Calculated properties

compound, symmetry, system, method, remark, result, experimental value
Ru₆ScZrC₂, "P4/mmm, no. 123", 1/1 superlattice, GGA-PBEsol, -, density of states N(E) averaged over approximately E_F ± 0.4 eV 0.448 states/eV per atom, -
Pd2Fe2CoPtNi2, Pmmm, 1 + 1 superlattice, revPBE, -, total magnetic moment per atom 1.3 μB per atom, -
NiMnCd₂O₄, "P3m1, no. 156", 2/2 superlattice, DFT-LDA, not the ground state, formation enthalpy -1.0 eV/atom, -
MoWGe2Si2, P4mm, 1 + 1 superlattice, r2SCAN+rVV10, -, density of states N(E) averaged over approximately E_F ± 0.4 eV 0.140 states/eV per atom, -
SnBiSbS4, -, sheet, GGA-PBE, doubtful, electron affinity (EA) 5.2 eV, -
InAlN₂, "Cm, no. 8", -, GGA-PBE, -, average distance from Al to its 4 nearest neighbors 1.946 Å, -
MoTe2, -, "sheet, two layers, parallel, Te over a hollow", HSE, -, calculated smallest direct gap 1.540 eV, -
CoCl₂, -, ultrathin sheet, DFT-LDA, -, largest local magnetic moment (spin contribution) 2.405 Bohr magnetons, -
ZnSnTe₂, -, "ultrathin sheet, two monolayers stacked with a 180° twist, tellurium above tellurium", HSEsol, doubtful, valence band maximum below the vacuum level 6.2 eV, -
GaInS₂, -, "ultrathin sheet, 2L, θ = 0°, S-over-hollow registry", PBE+D3(BJ), doubtful, valence band maximum below the vacuum level 5.8 eV, -
WSeTe, -, "ultrathin sheet, 2L, θ = 0°, Te-over-hollow registry", rev-vdW-DF2, -, calculated smallest direct gap 1.009 eV, -
NiCuPt₂Co₂, "Pmn2₁, no. 31", 2/2 superlattice, GGA-PBEsol, "doubtful: the average over energy may be far from the value at the Fermi level itself, and can even change the other way", density of states N(E) averaged over approximately E_F ± 0.4 eV 1.065 states/eV per atom, -
3R-MoSSe, -, -, PBE+D3(BJ), -, calculated bandgap energy 0.7 eV, "MoSSe (P3m1): optical gap = 1.78 eV (film, 1 layer, 0 K, photoluminescence of the neutral exciton)"
AlInO₃, -, "ultrathin sheet, bilayer, one layer rotated by 180°, O directly above Al", PBE+D3(BJ), doubtful, WF 7.9 eV, -
rutile VO₂, "P4₂/mnm, no. 136", -, GGA-PBEsol, -, density of states N(E) averaged over approximately E_F ± 0.4 eV 0.537 states/eV per atom; DOS spin polarization near E_F 71.40 %; largest local magnetic moment (spin contribution) 1.015 Bohr magnetons, -
ferroelectric LiTaO3, R3c, -, AM05, -, mean atomic volume 11 Å^3/atom, volume = 10.56 Å³/atom (diffraction)
RhYAs, "I4₁md, no. 109", -, PET-OMat-S (machine-learned potential), -, elastic constant C44 33.78 GPa; largest normal-mode wavenumber at the simulation cell's Brillouin-zone center 263.0 1/cm; Poisson's ratio ν_H in the Hill approximation 0.389; v_L (polycrystal) 4.493 km/s; v_t (polycrystal) 1.913 km/s; elastic Debye temperature θ_D 236.2 K, -
Co₂LaGe₂, "I4/mmm, no. 139", -, r²SCAN, -, density of states N(E) averaged over approximately E_F ± 0.4 eV 0.742 states/eV per atom, -
WS₂, -, "ultrathin sheet, parallel bilayer, S-on-S stacking", SCAN, -, calculated bandgap energy 1.8 eV, -
TiHfN, "Cmmm, no. 65", 1/1 superlattice, PW91, -, density of states N(E) averaged over approximately E_F ± 0.4 eV 0.495 states/eV per atom, -
WMo3, P4/mmm, -, optB88-vdW, -, calculated bandgap energy 0.0 eV, -
WSTe, -, "sheet, two layers, turned 180°, S over a hollow", PBE+D3(BJ), -, a 3.328 Å; average nearest-neighbour interatomic distance 2.525 Å; z_max − z_min of the atomic positions 9.988 Å; center-to-center interlayer distance 6.582 Å, -
ZrN, "P6₃/mmc, no. 194", -, GGA-PBEsol, -, mean atomic volume 12 Å^3/atom, ZrN (Fm-3m): volume = 11.99 Å³/atom (diffraction)
InS, -, "ultrathin sheet, two monolayers stacked with a 180° twist, sulfur above sulfur", PBEsol+D3, -, electron affinity (EA) 4.9 eV, -